First-principles data

- hexagonal Y3Au5 (P-62m): HSE06 V/N 22.2 A^3/atom
- monoclinic FeCo4Ir7 (P2/m): HSEsol V/N 13.1 A^3/atom
- triclinic AgAuAl2 (P-1): PET-OMat-S (machine-learned potential) V/N 17.3 A^3/atom
- orthorhombic Sr2Ta2O7 (Cmcm): PBEsol V/N 13.9 A^3/atom [expt.: Sr2Ta2O7 (Cmc21): volume 13.84 Å³/atom (diffraction)]
- trigonal Sn2AgAu3In2Bi2 (P3m1): PBEsol V/N 27.5 A^3/atom
- hexagonal LaMn6Sn4Ge2 (P6/mmm): r2SCAN (remark: doubtful) V/N 19.4 A^3/atom
- trigonal ZrNi3Zn2 (P-3m1): PBEsol V/N 13.0 A^3/atom
- orthorhombic SrLaNSe (Pca21): PBEsol V/N 25.7 A^3/atom